Computed values

orthorhombic Ru$_4$CoNiAl$_6$ intermetallic (No. 65) by DFT (PBEsol) -> largest on-site spin moment 0.352 μ_B
Fe5Co3 (C2/m), -1.2% biaxial strain in the (001) plane by DFT (PBEsol) -> longest Fe bond length in the first coordination shell 2.437 angstrom, out-of-plane strain normal to (001) 0.973 %
tetragonal strontium copper iron oxide Sr$_3$CuFe$_2$O$_6$ (No. 123), (001) in-plane biaxial strain of +1.6% by DFT (PBEsol) -> net magnetization 0.55 μB/atom
tetragonal iron disilicide by DFT (PBEsol) -> ΔE$_f$ -0.49 eV per atom [expt.: formation enthalpy = -77.8 kJ/mol (tetragonal)]
Ti2Sn (P63/mmc) by DFT (PBEsol) -> unit-cell edge length a 4.691 angstrom, lattice parameter c 5.566 angstrom, mass per unit volume 6.713 g cm⁻³, mean nearest-neighbor separation 2.733 angstrom, d$_{min}$(Ti–first shell) 2.709 angstrom, longest Ti bond length in the first coordination shell 3.045 angstrom [expt.: a = 4.653, c = 5.7 Å (Ni2In type)]
orthorhombic V$_6$BC$_3$ (No. 38), fixed Nb$_6$BC$_3$ cell by DFT (PBEsol) -> DOS near E$_F$ (about ±0.2 eV) 0.596 states/eV per atom
double perovskite Cs2AgInBr6 (Fm-3m), on the lattice of Cs2AgBiBr6 by DFT (PBEsol) (remark: doubtful: the gap is so narrow that the bands may be crossed or inverted) -> calculated bandgap 0.09 eV [expt.: unstrained Cs2AgInBr6 (Fm-3m): optical gap = 2.36 eV (powder, diffuse reflectance)]
rhombohedral potassium yttrium oxide KYO$_2$ (No. 166) by HSE06@PBE -> calculated minimum direct energy gap 5.702 eV
monoclinic SnSi$_5$C$_6$ (No. 8) by DFT (PBE) -> hole conductivity effective mass (directional harmonic mean) 0.542 m0
trigonal Mg$_2$SiO$_4$ (magnesium orthosilicate) (No. 164), (10$\bar{1}$0) in-plane biaxial strain of -1.5% by PET-OMat-S+D3(BJ) (machine-learned potential) -> volume 10.3 A^3/atom [expt.: unstrained Mg2SiO4 (Pnma): volume = 10.37 Å³/atom (295 K, diffraction)]
monoclinic hafnium platinum sulfide HfPtS$_4$ (No. 10) by GW (G0W0@LDA) -> calculated minimum direct energy gap 1.381 eV
monoclinic In$_4$BSb$_5$ (No. 8) by DFT (PBE) -> volume 32.2 A^3/atom
Li2TaNbO6 (R-3) by revPBE -> hole conductivity effective mass (directional harmonic mean) 1.812 m0
ordered GaSe$_{0.75}$S$_{0.25}$, freestanding sheet by DFT (PBE) -> calculated bandgap 1.88 eV
lithium bismuth chloride LiBiCl$_4$, freestanding sheet by r2SCAN meta-GGA -> calculated bandgap 3.28 eV
tetragonal PbTiO3 (P4mm) by DFT (PBEsol) -> volume 12.6 A^3/atom [expt.: volume = 12.66 Å³/atom (90 K, diffraction)]
trigonal gallium aluminum nitride GaAl$_5$N$_6$ (No. 157), (11$\bar{2}$0) in-plane biaxial strain of +2% by DFT (PBE) -> minimum optical phonon frequency ω$_{min}$ at the Γ point (imaginary modes negative) 198.4 cm-1, direction-averaged optical dielectric constant 4.827, directionally averaged long-wavelength refractive index 2.197
Cu2GaAlO4 (P-3m1) by DFT (PBE) (remark: doubtful) -> hole conductivity effective mass (directional harmonic mean) 4.103 m0
Fe2GeS2Se (Pc), -0.8% uniaxial strain along [001] by DFT (PBEsol) -> unit-cell edge length a 5.695 angstrom, b-axis lattice constant 5.625 angstrom, lattice parameter c 5.665 angstrom, mass per unit volume 6.466 g cm⁻³, mean nearest-neighbor separation 2.212 angstrom, d$_{min}$(S–first shell) 2.116 angstrom
manganese aluminum boride MAB phase by DFT-LDA -> net magnetization 0.09 μB/atom
tetragonal strontium zinc germanide SrZn$_2$Ge$_2$ (No. 139), ε_[100] = -2%, uniaxial by r2SCAN meta-GGA -> lattice parameter c 10.61 angstrom, mass per unit volume 6.020 g cm⁻³, mean nearest-neighbor separation 2.707 angstrom, d$_{min}$(Zn–first shell) 2.557 angstrom, longest Zn bond length in the first coordination shell 2.593 angstrom, mean lateral strain ε$_{lat}$ 0.507 % [expt.: unstrained SrZn2Ge2 (I4/mmm): a = 4.37, c = 10.61 Å]
orthorhombic Si$_2$CGe (No. 31), (001) in-plane biaxial strain of -0.75% by DFT (PBE) -> calculated bandgap 0.00 eV
rhombohedral BiFeO$_3$ (bismuth ferrite) (No. 160) by r2SCAN+rVV10 -> calculated bandgap 1.60 eV
orthorhombic FeSn$_2$ (iron distannide) (No. 69) by WC -> DOS near E$_F$ (about ±0.4 eV) 0.567 states/eV per atom, largest on-site spin moment 1.845 μ_B [expt.: FeSn2 (C16 (CuAl2 type), I4/mcm): ordered moment = 1.64 μB (for Fe, 5 K)]
ZnIn2S4 (P63mc), -3% uniaxial strain along [1-100], other dimensions held by PBE+D3(BJ) -> mean nearest-neighbor separation 2.424 angstrom, d$_{min}$(S–first shell) 2.278 angstrom, longest S bond length in the first coordination shell 2.701 angstrom
rhombohedral indium gallium cadmium oxide InGaCdO$_4$ (No. 160) by DFT (PBEsol) -> calculated bandgap 0.52 eV
ZrSe$_2$ (zirconium diselenide), freestanding sheet by DFT (PBEsol) (remark: without LO-TO splitting) -> highest-frequency Γ mode without LO–TO splitting 257 cm-1
4H-zinc sulfide, P63mc (form 2) before relaxation by DFT (PBEsol) -> energy relative to the P63mc (form 1) phase 0.40 meV atom⁻¹
monoclinic Sc$_2$GeHfO$_7$ (No. 8) by DFT (PBE) -> minimum optical phonon frequency ω$_{min}$ at the Γ point (imaginary modes negative) 87.99 cm-1
orthorhombic PdS$_2$ (palladium disulfide) (No. 61), (001) in-plane biaxial strain of -1% by PBE+D3(BJ) -> mean biaxial stress (tension positive) -1.785 GPa
AlNbO4 (P21) by DFT (PBEsol) -> average Al-site bond length (7 nearest neighbors) 2.062 angstrom
monoclinic NbTa$_3$N$_4$O$_4$ (No. 8) by DFT (PBEsol) -> electron effective mass 1.20 m0